First-principles data

1. hexagonal ZnS: DFT-PBEsol Voigt–Reuss–Hill shear modulus 33.78 GPa, VRH Young's modulus 88.65 GPa, elastic modulus C<sub>11</sub> 126.4 GPa, elastic modulus C<sub>12</sub> 59.89 GPa, elastic modulus C<sub>13</sub> 46.74 GPa; vs expt.: shear modulus = 33.3 GPa (single crystal), Young's modulus = 87.3 GPa (single crystal), C11 = 122 GPa (single crystal, ultrasonic), C12 = 59 GPa (single crystal, ultrasonic), C13 = 50.9 GPa
2. MoP (space group P-6m2), at 2 GPa: PET-OMAD-S (machine-learned potential) (remark: without LO-TO splitting) highest-frequency Γ mode without LO–TO splitting 406 cm-1; vs expt.: MoP (P-6m2) at ambient pressure: highest zone-centre phonon = 409 cm⁻¹ (single crystal, Raman at room temperature)
3. ZnMgSe<sub>2</sub> (space group P3m1): DFT-PBEsol volume 24 A^3/atom
4. graphite (C) (space group P6<sub>3</sub>/mmc), (0001) biaxial strain, ε = +0.5%: r2SCAN+rVV10 volume 9 A^3/atom; vs expt.: unstrained C (P63/mmc): volume = 8.82 Å³/atom (diffraction)